First-principles data

- NiCdF$_6$ (R$\bar{3}$), +1% uniaxial strain along [0001]: PBEsol directionally averaged hole effective mass (harmonic mean) 4.160 m_e, E$_{strained}$ − E$_{unstrained}$ 0.168 meV/atom, applied uniaxial stress (σ > 0 for tension) 0.488 GPa
- Co4Cu5Ni (P2/m), on the lattice of Co4Pt5Ni: PBEsol D(E) averaged from about 0.2 eV below to about 0.2 eV above E$_F$ 1.260 states/eV per atom, electron spin polarization in an energy window around E$_F$ -72.39 %, largest local magnetic moment (spin contribution) 1.790 Bohr magnetons
- Ga$_5$P$_2$AsSb$_2$ (I$\bar{4}$m2), -3% biaxial strain in the (001) plane: r²SCAN V/N 23.1 A^3/atom
- Na2ThAs2 (P-3m1): MACE-MPA-0 (machine-learned potential) (remark: without LO-TO splitting) highest-frequency Γ mode without LO–TO splitting 191 1/cm
- Sb$_6$WO$_{12}$ (R$\bar{3}$): r²SCAN (remark: doubtful) directionally averaged hole effective mass (harmonic mean) 1.275 m_e
- MnCu$_2$Ga (P4/mmm): r²SCAN (remark: not the ground state) V/N 13.1 A^3/atom
- AuTlI4 (C2/m), at 0.5 GPa: r²SCAN unit-cell parameter a 8.179 angstrom, lattice parameter b 13.98 angstrom, cell parameter along the c axis 4.466 angstrom, ρ 6.279 g/cm^3, average nearest-neighbor distance ⟨d$_{NN}$⟩ 2.811 angstrom, shortest I–X distance (X in the first shell) 2.654 angstrom
- WMo$_3$S$_6$Se$_2$ (Imm2), +5.4% shear strain between [001] and [100]: r2SCAN+D3(BJ) average nearest-neighbor distance ⟨d$_{NN}$⟩ 2.404 angstrom, shortest S–X distance (X in the first shell) 2.382 angstrom, longest S–neighbour distance in the first coordination sphere 2.432 angstrom
- InGa3As3Sb (R3m): MACE-MPA-0 (machine-learned potential) incompressibility 48 GPa
- ZnWO$_4$ (I4$_1$/a): HSE06 V/N 11.5 A^3/atom [lab value: ZnWO4 (P2/c): volume = 11.07 Å³/atom (293 K, diffraction)]
- C$_4$H$_5$Cl$_3$O$_3$ (P$\bar{1}$), at 6 GPa: rVV10 directionally averaged hole effective mass (harmonic mean) 2.905 m_e
- Na4Y2ScInS8 (C2/m): PBEsol electron band mass 0.28 m_e
- Ca$_2$BiI (R$\bar{3}$m), on the lattice of Sr2BiI: MACE-MPA-0 (machine-learned potential) elastic stiffness c11 34.20 GPa, elastic stiffness c12 10.36 GPa, elastic stiffness c13 1.85 GPa, elastic stiffness c33 19.67 GPa, elastic stiffness c44 0.69 GPa
- CdHg$_5$Te$_6$ (P3m1): PET-OMAD-S (machine-learned potential) V/N 34.6 A^3/atom
- Ti$_3$Co$_7$ (C2/m): PBEsol formation energy per atom -0.30 eV atom⁻¹
- Mg$_4$Hg$_2$STe$_5$ (P3m1): PBEsol D(E) averaged from about 0.4 eV below to about 0.4 eV above E$_F$ 0.310 states/eV per atom
- MnCu$_{14}$Al (P4/mmm): SevenNet-l3i5 (machine-learned potential) incompressibility 149 GPa
- NaNCO (R3m), +1.2% biaxial strain in the (0001) plane: PBEsol unit-cell parameter a 3.651 angstrom, cell parameter along the c axis 15.02 angstrom, ρ 1.868 g/cm^3, average nearest-neighbor distance ⟨d$_{NN}$⟩ 1.514 angstrom, shortest Na–X distance (X in the first shell) 2.444 angstrom, longest Na–neighbour distance in the first coordination sphere 2.503 angstrom [lab value: unstrained NaNCO (F5_1 type, R3m): density = 1.937 g/cm³; unstrained NaNCO (R3m): a = 3.576, c = 15.1 Å]
- Pt$_5$Cu$_7$ (Cm), -1.5% biaxial strain in the (001) plane: MEAM (force field) E$_{strained}$ − E$_{unstrained}$ 2.859 meV/atom, mean in-plane stress (negative in compression) -2.381 GPa
- Pt$_2$NiSi$_3$ (R3m): PBEsol formation energy per atom -0.49 eV atom⁻¹
- Ga$_4$BPAs$_4$ (Imm2), +2% biaxial strain in the (100) plane: GW (G0W0@r2SCAN) calculated lowest direct band-gap energy E$_{dir}$ 0.882 eV
- B13C2 (R-3m): PBEsol D(E) averaged from about 0.4 eV below to about 0.4 eV above E$_F$ 0.217 states/eV per atom
- Ta$_4$AlW$_5$ (P4/mmm), +2.4% biaxial strain in the (100) plane, other dimensions held: r²SCAN D(E) averaged from about 0.2 eV below to about 0.2 eV above E$_F$ 0.735 states/eV per atom, E$_{strained}$ − E$_{unstrained}$ 31.30 meV/atom, mean in-plane stress (negative in compression) 11.89 GPa
- VAg$_3$ (Pm$\bar{3}$m): WC θ$_D$ from elastic constants 241.8 K
- Cd$_3$Sn$_2$SeTe$_4$ (R3m): PBEsol (remark: doubtful: it relaxed to a cell whose proportions differ from the given one's by over 8%) formation energy per atom -0.31 eV atom⁻¹
- PbSnZnTe3 (I4mm): SevenNet-0 (machine-learned potential) V/N 31.6 A^3/atom
- BaSr$_2$CaMg$_4$Co$_4$Cd$_8$ (I4/mmm): PBEsol V/N 23.8 A^3/atom
- CaCu$_2$O$_3$ (Cmmm): BLYP D(E) averaged from about 0.2 eV below to about 0.2 eV above E$_F$ 0.325 states/eV per atom
- FeCo$_2$Ni$_2$ (R3m), -1.5% biaxial strain in the (0001) plane: HSE06 net magnetization 1.77 μ_B/atom
- Hg$_3$BeS$_4$ (R3m): PET-OMAD-S (machine-learned potential) incompressibility 61 GPa
- VPO5 (P4/nmm): rev-vdW-DF2 formation energy per atom -2.38 eV atom⁻¹ [lab value: VPO5 (phase not stated): formation enthalpy = -1658.5 kJ/mol (298 K)]
- Tm$_2$O$_2$Se (P$\bar{3}$m1): SevenNet-l3i5 (machine-learned potential) formation energy per atom -3.15 eV atom⁻¹